First-principles data

r2SCAN+D3(BJ) gives oxygen (Cmme, orthorhombic) a mean atomic volume of 11.8 A^3/atom.
PET-OMat-S (machine-learned potential) gives YSc2AlN4 (Pmmm, orthorhombic) an E_f of -1.62 eV atom⁻¹.
GGA-PBEsol gives Sr4Al5Cd (Amm2) an E_f of -0.19 eV atom⁻¹.
When Ar (Fm-3m) is measured, the electron mass is 0.45 m_e (solid, from Wannier series of methyl iodide impurity, impurity absorption spectra). LDA predicts that fcc argon has an electron band mass of 0.50 m_e.
TPSS predicts that Cs2LiInCl6 (Fm-3m, cubic) (fixed Cs2LiFeCl6 cell) has an electron band mass of 0.50 m_e.
Experimentally, Pt2Li (Fd-3m) has a volume of 18.29 Å³/atom (diffraction). r²SCAN predicts that Pt2Li (Fd-3m, cubic) has a mean atomic volume of 16.7 A^3/atom.
In experiments on C4H6O (C2/c), a = 15.502, b = 9.066, c = 8.653 Å (single crystal, 200 K, single-crystal X-ray diffraction, on the paper's own axes). r2SCAN+D3(BJ) gives C4H6O (C2/c) (remark: doubtful: two programs disagree under rVV10) an a of 14.63 Å and a cell parameter along the c axis of 8.415 Å.
r²SCAN gives Lu4AuCu2Ga (R-3m, rhombohedral) an incompressibility of 89 GPa.
r²SCAN predicts that InAl2P3 (C2/m, monoclinic) (P = 1.5 GPa) has a theoretical Eg^dir of 0.886 eV.
MS-PBEl gives Pb3Zn2S5 (I-4m2) an E_f of -0.37 eV atom⁻¹.
r2SCAN+rVV10+SOC gives AlGa3Sn4Se4 (Pm) (on the lattice of AlGa3Sn4Te4) an average DOS within approximately ±0.4 eV of the Fermi level of 0.142 states/eV per atom.
r²SCAN gives CuPt-ordered InGaSb2 (R3m, rhombohedral) a mean atomic volume of 32.1 A^3/atom.